Calculated properties

* La2NCl3 [P42/mcm]: DD-r2SCANH with spin-orbit coupling calculated band gap 4.51 eV
* As3IrSi3 [Cm, No. 8]: HSE06 calculated band gap 1.54 eV [expt.: band gap = 1.2 eV (powder, diffuse reflectance)]
* GeScTi [P4/nmm, No. 129]: r2SCAN calculated band gap 0.00 eV
* CdCl2-type NiI2 [R-3m]: r2SCAN+rVV10 calculated band gap 1.11 eV [expt.: band gap = 1.58 eV (7 K, photocurrent spectroscopy)]
* BaCrS2 [Cmcm, No. 63]: PBE calculated band gap 0.72 eV
* BaLu3ZrN5 [P21/m]: HSE06 calculated band gap 0.48 eV
* Cl6Gd3N [C2/m, No. 12]: r2SCAN+rVV10 calculated band gap 3.44 eV
* Ta2WRu [Fm-3m]: r2SCAN calculated band gap 0.00 eV